At the r²SCAN level, monoclinic Rb5K5Cd3O8 [Cm, monoclinic] shows a r2SCAN high-frequency relative permittivity of 3.49. At the PBE level, RuSe2 [Pa-3] shows a volume of 18.0 Å^3/atom. In experiments on RuSe2 (Pa-3), the volume is 17.42 Å³/atom (diffraction). At the rev-vdW-DF2 level, TlBiSBr2 [P21/m] shows a mass per unit volume of 6.25 g/cm³ and a decomposition energy ΔE_d (compound minus competing phases) of 41 meV atom⁻¹. At the PBE level, B2 ScRu [Pm-3m] shows a bulk elastic modulus of 143 GPa. According to r²SCAN+U, triclinic Au2V2F15 [P-1, triclinic] has a computed band gap of 0.60 eV. At the r²SCAN level, hexagonal Sc3Pt2AuIn3 [P-62m, hexagonal] shows a total magnetic moment per atom of 0.00 μB/atom. At the r²SCAN+U level, monoclinic CsBa2Cr2F9 [C2, monoclinic] shows a ΔE_f of -3.34 eV atom⁻¹. According to r²SCAN, hexagonal Mn3ScCr2O9 [P63cm, hexagonal] has a magnetization allowing for noncollinear spins of 0.00 T and a stabilization energy of the lowest collinear or noncollinear state relative to the ferromagnet of 92 meV per magnetic atom.